Calculated properties

Compound; Symmetry; Case; Functional; Remark; top zone-centre optical mode [cm⁻¹]; expt.
ordered MgS0.25Se0.75; I-42m; -; PBEsol; without LO-TO splitting; 321; -
AuCuRuV; Pmmm; -; PBEsol; without LO-TO splitting; 241; -
Mg2P2Sr; I4/mmm; -; PBEsol; without LO-TO splitting; 351; -
CuCd2GaSe4; I-4; -1.2% biaxial strain in the (110) plane; r2SCAN; without LO-TO splitting; 246; -
Br6CsMgSb; P312; at 3 GPa; PBEsol; without LO-TO splitting; 276; -
CsNaI2; P4/nmm; -; r²SCAN+D4; without LO-TO splitting; 188; -
Br6PdSe2; P-1; at 1 GPa; r²SCAN+D3(BJ); without LO-TO splitting; 282; -
AgGaMg2S4; I-42m; -; r2SCAN; without LO-TO splitting; 356; -
delafossite AgAlO2; R-3m; +0.8% biaxial strain in the (10-10) plane; r2SCAN; without LO-TO splitting; 697; unstrained AgAlO2 (3-layer polytype, R-3m): highest zone-centre phonon 711 cm⁻¹ (powder, Raman)
VHfMoC3; P-3m1; -; PET-OMAD-S (machine-learned potential); without LO-TO splitting; 700; -
rock-salt gallium(III) nitride; Fm-3m; +1.5% biaxial strain in the (110) plane; LDA; without LO-TO splitting; 235; unstrained GaN (F-43m): highest zone-centre phonon 552 cm⁻¹
WSCl4; P-1; at 0.5 GPa; HSE06+D3(BJ); without LO-TO splitting; 594; -
germanium ditelluride; Fdd2; -; PBEsol; without LO-TO splitting; 251; -
Cd2HfO4; C2/m; -; r2SCAN; "doubtful: two programs disagree under PBEsol; without LO-TO splitting"; 680; -
ordered Cd0.5Zn0.5SiAs2; I-4; +2% biaxial strain in the (100) plane; PBE0; without LO-TO splitting; 393; -
ZrRuNiAl; F-43m; -; vdW-DF3-opt2; without LO-TO splitting; 280; -
Al4NP3; R3m; -; PET-OMAD-S (machine-learned potential); without LO-TO splitting; 677; -
CuTi3; Pm-3n; -; EAM (force field); without LO-TO splitting; 439; -
As2CaIr2; I4/mmm; on the lattice of SrIr2As2; PBEsol; without LO-TO splitting; 256; -
Cl2K4O; I4/mmm; -; PBEsol; without LO-TO splitting; 298; -
ordered Ge0.625Si0.375; Cm; -1% biaxial strain in the (010) plane; r2SCAN; without LO-TO splitting; 419; -
AgPtW; P4/nmm; +1.2% biaxial strain in the (001) plane; EAM (force field); without LO-TO splitting; 174; -
B1 magnesium selenide; -; -1.5% uniaxial strain along [111]; PBEsol; without LO-TO splitting; 195; -
V3Co4Zn; R-3m; -; MACE-MPA-0 (machine-learned potential); without LO-TO splitting; 241; -
SrAl2S4; I422; -; LDA; without LO-TO splitting; 513; -
Mo3IrAgAl3; P3m1; -; PET-OMAD-S (machine-learned potential); without LO-TO splitting; 352; -
FRb3Te; Pm-3m; -; LDA; without LO-TO splitting; 210; -
MgNScZr2; P4/mmm; +0.8% biaxial strain in the (001) plane; HSE06; without LO-TO splitting; 529; -
D022 Ni3V; -; -; MEAM (force field); without LO-TO splitting; 426; -
InPO4; Cmmm; +3.6% shear strain between [010] and [100]; SevenNet-l3i5 (machine-learned potential); without LO-TO splitting; 796; -
Al2Pd; Fm-3m; +6.75% shear strain between [110] and [001]; LDA; without LO-TO splitting; 293; -
Pd4GeSi; P4/mmm; -; PET-OMat-S (machine-learned potential); without LO-TO splitting; 338; -